Simulation summary

| Crystal | Symmetry | System | Theory | Computed smallest valence-to-conduction band gap at the same k-point [eV] | experiment |
|---|---|---|---|---|---|
| HgCl | I4/mmm | -1% biaxial strain in the (100) plane | r²SCAN | 3.434 | - |
| ferroelectric LiNbO3 | R3c | -1.2% biaxial strain in the (11-20) plane | r²SCAN | 3.882 | unstrained LiNbO3 (R3c): smallest direct gap 4.0 eV (single crystal, 298 K, direct transition) |
| monoclinic ordered Mg₀.₅Zn₀.₅SiN₂ | No. 7 | at 10 GPa | LDA | 4.651 | - |
| Ga8Te2Se5S | - | sheet | HSE06@PBE | 2.508 | - |
| trigonal ordered Mg₀.₅Zn₀.₅O | No. 156 | +1% biaxial strain in the (0001) plane | GW (G₀W₀@PBE) | 3.690 | Mg0.5Zn0.5O (alloy, P63mc): band gap 4.5 eV (film) |
| tetragonal Al₂YScN₄ | No. 123 | - | HSEsol | 1.548 | - |
| cubic ordered Mg₀.₇₅Zn₀.₂₅S | No. 221 | -2.25% biaxial strain in the (001) plane | r²SCAN | 0.802 | - |
| orthorhombic Tl₃B₂Ta₂NbO₁₂ | No. 38 | on the lattice of K3B2Ta2NbO12 | r²SCAN | 2.594 | - |